Simulation summary

According to PBE, MnIn2O4 [Fd-3m] has a minimum optical phonon frequency ω_min at the Γ point (imaginary modes negative) of 79.41 cm-1.
At the PET-OMAD-S (machine-learned potential) level, C1 Hf1 N1 Ti1 [P4/mmm] (-0.8% uniaxial deformation along [001]) shows a strain energy per atom of 1.217 meV atom⁻¹ and a stress along the uniaxial loading direction (positive for tension) of -4.641 GPa.
According to PET-OMAD-S (machine-learned potential), Ge5Si7 [Pmm2] has a polycrystalline shear modulus in the Voigt-Reuss-Hill approximation of 46.36 GPa and a Young's modulus (Voigt–Reuss–Hill average) of 116.2 GPa.
According to SCAN, LiMnC2O6 [R32] has a calculated VBM–CBM gap of 0.00 eV.
According to rev-vdW-DF2, Ge1 S2 Zn1 [P4mm] has an average DOS within approximately ±0.2 eV of the Fermi level of 0.157 states/eV per atom and a ⟨vF⟩ of 5.002 10⁵ m/s.
At the PET-OMAD-S (machine-learned potential) level, Ge1 Hf1 N4 Si1 [I2₁2₁2₁] shows a minimum optical phonon frequency ω_min at the Γ point (imaginary modes negative) of -25.81 cm-1.
At the HSE06 level, lithium metaniobate (LiNbO₃) [Amm2] shows a calculated lowest direct band-gap energy E_dir of 4.860 eV. Experiment gives LiNbO3 (R3c) a smallest direct gap of 4.0 eV (single crystal, 298 K, direct transition).
According to GFN1-xTB (tight binding), CuAu-I Ga₀.₅Al₀.₅As ((001) plane strained biaxially by -1.5%) has a strain energy per atom of 2.771 meV atom⁻¹ and a mean biaxial stress (tension positive) of -1.322 GPa.
According to HSE06, Ge1 Mg2 O6 Ti1 [R3] has a calculated VBM–CBM gap of 4.88 eV.
According to GFN1-xTB (tight binding), Ti6CN5 [P2/m] (+1.6% biaxial strain in the (001) plane) has a strain energy per atom of 6.614 meV atom⁻¹ and a mean biaxial stress (tension positive) of 6.168 GPa.
According to rSCAN, Al1 O3 Sb1 [P4mm] has a hole effective mass (harmonic mean over directions) of 0.448 m₀.
At the RPBE level, InAlBi2 [Pmmm] shows an average DOS within approximately ±0.2 eV of the Fermi level of 0.452 states/eV per atom and a ⟨vF⟩ of 9.619 10⁵ m/s.
According to HSE06@PBE, WMo3Te8 [Pmm2] (-1% biaxial strain in the (010) plane) has a calculated VBM–CBM gap of 1.13 eV.
At the PBE+D3(BJ) level, lead bismuth niobate (PbBi₂Nb₂O₉) [I4/mmm] (under an applied pressure of 4 GPa) shows a lattice parameter a of 3.907 Å, a unit-cell parameter c of 24.11 Å, a calculated density of 8.620 g cm⁻³, a mean nearest-neighbour distance of 2.101 Å, a distance from lead to the closest atom in its first coordination shell of 2.762 Å and a longest center-to-vertex distance in the Pb coordination polyhedron of 2.772 Å. As measured, PbBi2Nb2O9 (I4/mmm) at ambient pressure has a = 3.887, c = 25.53 Å (diffraction).
At the PBE level, Be1 Cd2 S2 Se1 [P3m1] shows an incompressibility of 56 GPa.
According to PBE, Mg3Zn5O8 [Cm] has a total energy with respect to the C2-ordered phase of 2.225 meV atom⁻¹.
According to PBE, baddeleyite-type hafnium(IV) oxide ((001) plane strained biaxially by -1%) has a mean biaxial stress (tension positive) of -4.150 GPa.
According to LDA, B3 Ga1 N2 Sb2 [Pmm2] has an average DOS within approximately ±0.2 eV of the Fermi level of 0.103 states/eV per atom.
According to PBEsol, Co1 Ti1 [Pm3̄m] ((001) plane strained biaxially by -3%) (remark: not the ground state) has an atomic volume of 12.4 Å³/atom.
At the MACE-MPA-0 (machine-learned potential) level, C1 Sb4 Zr4 [I4/mmm] shows an atomic volume of 30.4 Å³/atom.
According to PET-OMat-S (machine-learned potential), ordered In₀.₅Al₀.₅Sb [P4̄m2] ((001) plane strained biaxially by +0.5%) has an atomic volume of 33.4 Å³/atom.
At the PBE+D3(BJ) level, As1 Br1 V1 [P3m1] (+2% uniaxial deformation along [11̄00]) shows a lattice parameter a of 3.384 Å, a unit-cell parameter c of 5.990 Å, a calculated density of 5.805 g cm⁻³, a mean nearest-neighbour distance of 2.491 Å, a distance from arsenic to the closest atom in its first coordination shell of 2.457 Å and a longest center-to-vertex distance in the As coordination polyhedron of 2.476 Å.
At the r2SCAN level, C3 Si2 Zr1 [I4̄m2] shows a calculated VBM–CBM gap of 0.55 eV.
At the PBEsol level, Mo1 O6 Re1 [Pmm2] (under uniaxial strain of -4.5% in the [010] direction, other dimensions fixed) (remark: doubtful) shows a strain energy per atom of 48.78 meV atom⁻¹.
At the PBE level, Au5 V1 Y3 [R3̄] shows an atomic volume of 21.3 Å³/atom.
According to PBE, face-centered cubic cobalt metal has a lattice parameter a of 3.523 Å, a calculated density of 8.954 g cm⁻³ and a mean nearest-neighbour distance of 2.491 Å. In the lab, it shows a = 3.544 Å (β, fcc, 298 K) and a density of 8.7 g/cm³ (β, 293 K).
At the PBEsol level, C2 Si1 Zr1 [P6₃mc] ((0001) plane strained biaxially by +3%) shows a calculated VBM–CBM gap of 0.93 eV.
At the MACE-MPA-0 (machine-learned potential) level, La4 O9 Y2 [R3] ((0001) plane strained biaxially by +0.5%) shows a strain energy per atom of 0.544 meV atom⁻¹ and a mean biaxial stress (tension positive) of 1.102 GPa.
According to PBEsol, ZrO2 [P42/nmc] (-2% biaxial strain in the (110) plane) (remark: without LO-TO splitting) has a maximum zone-center phonon frequency (no LO-TO splitting) of 675 cm-1. As measured, unstrained ZrO2 (tetragonal, P42/nmc) has a highest zone-centre phonon of 648 cm⁻¹ (powder, Raman spectroscopy).
At the PET-OMAD-S (machine-learned potential) level, Cu2 Sb2 Zr1 [P3̄m1] shows an incompressibility of 68 GPa.
According to PBEsol, Na1 O2 V1 [C2/m] ((100) plane strained biaxially by +0.8%) has a magnetization M of 0.00 μB/atom.
According to PBE, hexavanadium tridecaoxide (V₆O₁₃) [C2/m] ((001) plane strained biaxially by -1.5%) has an average DOS within approximately ±0.4 eV of the Fermi level of 0.318 states/eV per atom, a spin polarization ratio near the Fermi energy of 61.28 %, a maximum site-projected spin moment of 0.722 μ_B and a mean biaxial stress (tension positive) of -5.574 GPa.